Simulation summary

According to r²SCAN, monoclinic Ba$_{3}$SrPd$_{4}$Te$_{4}$ in C2 (under biaxial strain of +1.5% in the (010) plane) has a lattice constant a of 6.631 Å, a lattice constant b of 16.14 Å, a lattice constant c of 6.632 Å, a density of 6.719 g/cm³, a mean distance to the nearest neighbour of 2.978 Å and a shortest distance from Te to its first shell of neighbours of 2.688 Å.
At the PBEsol level, Pd3CoPtNi5 in Pm (-1.5% biaxial strain in the (001) plane) shows a lattice constant a of 6.244 Å, a lattice constant b of 2.589 Å, a lattice constant c of 7.689 Å, a density of 11.94 g/cm³, a mean distance to the nearest neighbour of 2.500 Å and a shortest distance from Ni to its first shell of neighbours of 2.460 Å.
According to r2SCAN+rVV10, monoclinic MoVPt$_{2}$Se$_{8}$ in P2 (remark: doubtful) has a lattice constant a of 5.985 Å, a lattice constant b of 6.948 Å, a lattice constant c of 6.231 Å, a density of 7.490 g/cm³, a mean distance to the nearest neighbour of 2.466 Å and a β of the conventional cell of 90.14 °.
According to HSE06, tetragonal CdZrN$_{2}$ in I4$_{1}$/amd (+1% [001] uniaxial strain) has a lattice constant a of 4.531 Å, a lattice constant c of 10.09 Å, a density of 7.429 g/cm³, a mean distance to the nearest neighbour of 2.231 Å, a shortest distance from N to its first shell of neighbours of 2.212 Å and a longest distance from N to its first shell of neighbours of 2.287 Å.
According to PBEsol, VIr5 in Cmmm has a lattice constant a of 3.806 Å, a lattice constant b of 11.39 Å, a lattice constant c of 3.815 Å, a density of 20.32 g/cm³ and a mean distance to the nearest neighbour of 2.657 Å.
At the r²SCAN level, orthorhombic MnFe$_{3}$Pd$_{3}$Ni in Pmm2 (under biaxial strain of +0.8% in the (001) plane) shows a lattice constant a of 2.745 Å, a lattice constant b of 3.668 Å, a lattice constant c of 10.77 Å, a density of 9.195 g/cm³, a mean distance to the nearest neighbour of 2.617 Å and a shortest distance from Ni to its first shell of neighbours of 2.579 Å.
At the r²SCAN level, orthorhombic HfSiC$_{2}$ in Pmc2$_{1}$ shows a lattice constant a of 3.339 Å, a lattice constant b of 6.154 Å, a lattice constant c of 4.932 Å, a density of 7.557 g/cm³ and a mean distance to the nearest neighbour of 1.946 Å.
According to r²SCAN, orthorhombic Y$_{8}$P$_{4}$TeSe$_{3}$ in Imm2 has a lattice constant a of 4.031 Å, a lattice constant b of 27.58 Å, a lattice constant c of 6.979 Å, a density of 5.135 g/cm³, a mean distance to the nearest neighbour of 2.830 Å and a shortest distance from P to its first shell of neighbours of 2.757 Å.
According to r²SCAN, tetragonal Ag$_{3}$InAl$_{2}$Se$_{6}$ in I-4 (4 GPa) has a lattice constant a of 5.947 Å, a lattice constant c of 32.79 Å, a density of 5.534 g/cm³, a mean distance to the nearest neighbour of 2.434 Å, a shortest distance from In to its first shell of neighbours of 2.558 Å and a longest distance from In to its first shell of neighbours of 2.559 Å.
At the r²SCAN level, hexagonal Ni$_{3}$AuSn$_{2}$ in P6$_{3}$/mmc (under biaxial strain of -0.75% in the (0001) plane) shows a lattice constant a of 5.062 Å, a lattice constant c of 8.834 Å, a density of 10.34 g/cm³, a mean distance to the nearest neighbour of 2.570 Å, a shortest distance from Ni to its first shell of neighbours of 2.531 Å and a longest distance from Ni to its first shell of neighbours of 2.648 Å.
At the r²SCAN level, Mn2B in Fddd (+1.5% biaxial strain in the (100) plane) shows a lattice constant a of 4.064 Å, a lattice constant b of 7.184 Å, a lattice constant c of 14.38 Å, a density of 7.640 g/cm³, a mean distance to the nearest neighbour of 2.114 Å and a shortest distance from B to its first shell of neighbours of 2.063 Å. As measured, unstrained Mn2B (orthorhombic, FeCrB type, Fddd) has a density of 7.19 g/cm³ (single crystal, X-ray diffraction).
According to r²SCAN, rhombohedral La$_{2}$NiCdO$_{6}$ in R-3 (R-3-ordered, unlike-pair fraction 57%) has a lattice constant a of 5.757 Å, a lattice constant c of 13.25 Å, a density of 7.140 g/cm³ and a mean distance to the nearest neighbour of 2.022 Å.
According to rev-vdW-DF2, zinc tetracyanidoborate in P-3m1 has a lattice constant a of 7.501 Å, a lattice constant c of 5.900 Å, a density of 1.705 g/cm³ and a mean distance to the nearest neighbour of 1.255 Å.
At the PBEsol level, NpFe2Si2 in I4/mmm (+1.5% biaxial strain in the (001) plane) shows a lattice constant a of 3.965 Å, a lattice constant c of 9.167 Å, a density of 9.330 g/cm³, a mean distance to the nearest neighbour of 2.415 Å, a shortest distance from Si to its first shell of neighbours of 2.261 Å and a longest distance from Si to its first shell of neighbours of 2.411 Å. Experimentally, unstrained NpFe2Si2 (ThCr2Si2 type, I4/mmm) has a = 3.87 Å.
According to PBEsol, Bi-IV has a lattice constant a of 11.34 Å, a lattice constant b of 6.660 Å, a lattice constant c of 6.535 Å, a density of 11.25 g/cm³, a mean distance to the nearest neighbour of 3.293 Å and a shortest distance from Bi to its first shell of neighbours of 3.251 Å. When Bi (Cmce) is measured, a = 4.53, c = 4.87 Å (film, 1 layer, 295 K, STM, on the paper's own axes). When Bi (R-3m) is measured, the density is 9747 kg/m³, or 9.747 g/cm³.
At the r²SCAN level, monoclinic Ta$_{2}$O$_{5}$ in C2/m (-1.2% [100] uniaxial strain) shows a lattice constant a of 8.338 Å, a lattice constant b of 6.850 Å, a lattice constant c of 5.432 Å, a density of 6.077 g/cm³, a mean distance to the nearest neighbour of 1.871 Å and a shortest distance from Ta to its first shell of neighbours of 1.846 Å. When unstrained Ta2O5 (tantite) is measured, the density is 8.45 g/cm³ (calculated from X-ray cell).